crystal & space group & case & functional & result & lab value \\
\hline
Ti2TcO6 & P21/c & - & r2SCAN meta-GGA & density 5.08 g/cm³; energy above competing phases 7 meV/atom; cohesive energy 6.40 eV/atom & - \\
Y3ScO6 & R-3 & - & r2SCAN meta-GGA & net moment 0.00 μB per atom & - \\
CoPdGe & P4/nmm & - & r2SCAN meta-GGA & density 9.65 g/cm³; energy above competing phases 73 meV/atom; cohesive energy 4.46 eV/atom; states at Fermi level 0.40 per eV per atom & - \\
Li4Mg4Zn4Ta7VN20 & P1 & - & HSE06 hybrid DFT & energy of formation -0.92 eV per atom & - \\
MgSnSb2 & I-42d & (112) slab & r2SCAN+rVV10 & surface energy 0.60 J/m² & - \\
MoSe & Pmm2 & - & r2SCAN+rVV10 & net moment 0.00 μB per atom & - \\
V3PdSb4 & Cmcm & - & r2SCAN meta-GGA & largest atomic moment 2.16 μB; magnetisation 0.00 T; size of the spin polarisation at Fermi level 0.00 %; lead of parallel spins over the best other order -194 meV per magnetic atom & - \\
CrNi2Ir & P42/mmc & - & r2SCAN meta-GGA & volume 12.0 Å³ per atom & - \\
CuSc2TeO6 & P-1 & - & r2SCAN+rVV10 & energy of formation -2.40 eV per atom & - \\
scheelite-type hafnium germanate & - & - & r2SCAN meta-GGA & bulk modulus 238 GPa & bulk modulus 242 GPa (high-pressure angle-dispersive powder X-ray diffraction) \\
YTh4CoPd14 & C2/m & (001) slab & r2SCAN meta-GGA & surface energy 1.31 J/m² & - \\
(AsF3)(BF3) & P-1 & - & r2SCAN+rVV10 & density 2.86 g/cm³; energy above competing phases 13 meV/atom; cohesive energy 4.48 eV/atom & - \\